DFT results

Mg₂NiAg (Fm3̄m) by LDA → ΔHf -0.16 eV per atom
AgInS₂ (Amm2) by PET-OMAD-S (machine-learned potential) → ΔHf -0.34 eV per atom
Cd₈S₃O₂SeTe₂ (Pmm2) by SevenNet-l3i5 (machine-learned potential) → ΔHf -0.61 eV per atom
Co₃AgSn₃ (Cm) by r2SCAN (remark: doubtful: it includes the strain energy of another functional's geometry) → ΔHf 0.22 eV per atom
Cd5S4Te (I-4) by r2SCAN+rVV10 (remark: doubtful: it includes the strain energy of another functional's geometry) → ΔHf -0.74 eV per atom
BeHgZn₃Se₅ (Imm2) by SCAN+rVV10 → ΔHf -0.65 eV per atom
HfFe₂In (P4/mmm) by MS0 (remark: doubtful) → ΔHf -0.12 eV per atom
MgBi₂O₆ (P3̄1m) by HSE06 → ΔHf -1.13 eV per atom
Ag₃CrH₆ (C2/m) by PET-OMat-S (machine-learned potential) (remark: doubtful: it relaxed to a cell whose proportions differ from the given one's by over 8%) → ΔHf 0.28 eV per atom
Cu₂CdSnSe₃Te (Amm2) by PBEsol → ΔHf -0.28 eV per atom
HfTiSi2O8 (I-4m2) by SevenNet-l3i5+D3(BJ) (machine-learned potential) → ΔHf -3.04 eV per atom
Ni₃B₂ (Immm) by PET-OMat-S (machine-learned potential) → ΔHf -0.21 eV per atom
WMoS₂Se₂ (P3m1) by mBEEF (remark: doubtful: it includes the strain energy of another functional's geometry) → ΔHf -0.65 eV per atom
NbIrCuAl₅ (P3m1) by rev-vdW-DF2 (remark: doubtful: it includes the strain energy of another functional's geometry) → ΔHf -0.36 eV per atom
Lu2TiNbO7 (Cmcm) by PBEsol → ΔHf -3.04 eV per atom
C₃₄H₅₄Te₂ (P1̄) by vdW-DF3-opt1 (remark: doubtful: it includes the strain energy of another functional's geometry) → ΔHf -0.11 eV per atom
BaMn₂PAs (I4mm) by MACE-MPA-0 (machine-learned potential) → ΔHf -0.70 eV per atom
SrPtSn₂Ge (I4mm) by PET-OMat-S (machine-learned potential) → ΔHf -0.62 eV per atom
FeCo₅Ge₃ (P6₃/mcm) by PBEsol → ΔHf -0.17 eV per atom
ScWN₃ (R3c) by PET-OMat-S (machine-learned potential) → ΔHf -0.99 eV per atom
Cs2RbFeF6 (I4/m), spins ferromagnetic by PBEsol → ΔHf -2.63 eV per atom
As₂S₂Se (Immm) by revTPSS (remark: doubtful: it includes the strain energy of another functional's geometry) → ΔHf 0.01 eV per atom
Ru2Co3PtAl2 (Pmmm) by HSE06 (remark: doubtful: it relaxed to a cell whose proportions differ from the given one's by over 8%) → ΔHf 0.03 eV per atom
TiSb (P2₁3) by PET-OMat-S (machine-learned potential) → ΔHf -0.49 eV per atom; vs observed: TiSb (P63/mmc): formation enthalpy = -126.6 kJ/mol (powder, 298 K, high-temperature direct synthesis calorimetry)